Simulation summary

* lithium iodide [P6₃mc, #186], -2.25% isotropic strain within the (0001) plane: GLLB-SC harmonic mean of the directional hole effective masses 0.977 mₑ
* GeSc2SeTe3 [Imm2], -1.2% biaxial strain in the (001) plane: DFT-PBE mean atomic volume 28 Å^3/atom
* cubic double perovskite strontium zinc tungstate, under 2 GPa pressure: DFT-r2SCAN computed band gap 3.2 eV
* Eu₂YGe₃Si₂ [Fdd2, #43]: PBE+U mean atomic volume 24 Å^3/atom
* In₂AuCl₃ [P3̄m1, #164]: PET-MAD-S 1.6 (machine-learned potential) (remark: without LO-TO splitting) ω_max(Γ) 180 cm-1
* Sc2GaAlO6 [Cm], on the lattice of In2GaAlO6: DFT-PBEsol avg. NN distance rNN 1.953 Å, average first-shell bond length around the Sc site 2.093 Å
* GaAlNAs [P3m1, #156], -1.6% isotropic strain within the (0001) plane: PET-MAD-S 1.6 (machine-learned potential) ΔE vs. the undeformed cell 4.915 meV per atom, average in-plane normal stress (+ tensile, − compressive) -3.094 GPa
* MgZn3S4 [P3m1], +3% biaxial strain in the (0001) plane: DFT-PBEsol lattice parameter a 3.947 Å, unit-cell parameter c 12.34 Å, ρ_calc 3.478 g/cm^3, avg. NN distance rNN 2.350 Å, minimum distance from S to its nearest neighbors 2.328 Å, maximum first-shell S–neighbour separation r_max 2.461 Å
* CaFe10Si2 [P4/nmm]: DFT-PBE lattice parameter a 8.314 Å, unit-cell parameter c 4.792 Å
* 4H-zinc(II) sulfide, -0.8% isotropic strain within the (0001) plane: DFT (LDA) mean atomic volume 19 Å^3/atom [expt.: unstrained ZnS (4-layer polytype, P63mc): volume 19.81 Å³/atom (diffraction)]
* AuGaSTe [R3m, #160], under 1 GPa pressure: PBE+D3(BJ) DOS within ~0.2 eV of EF 0.115 states/eV per atom
* ordered Ta₀.₅Nb₀.₅N [Imm2, #44]: DFT-PBE (remark: without LO-TO splitting) ω_max(Γ) 580 cm-1
* CaAl2TiO6 [P4/mmm]: DFT-r2SCAN ΔEf -2.9 eV/atom
* Sr2TiMnO6 [P4/mmm], at 12 GPa: DFT-PBE (remark: not the ground state; doubtful) DOS within ~0.2 eV of EF 0.050 states/eV per atom, spin polarization ratio near the Fermi energy 99.15 %
* beta-lead difluoride, +2.4% isotropic strain within the (001) plane: GW (G0W0@PBE) computed band gap 6.1 eV [expt.: unstrained PbF2 (Fm-3m): band gap 5.84 eV (298 K, reflectance)]
* Cu₂Mn₂PAs [P4mm, #99]: DFT-PBEsol lattice parameter a 3.487 Å, unit-cell parameter c 6.235 Å, ρ_calc 7.512 g/cm^3, avg. NN distance rNN 2.319 Å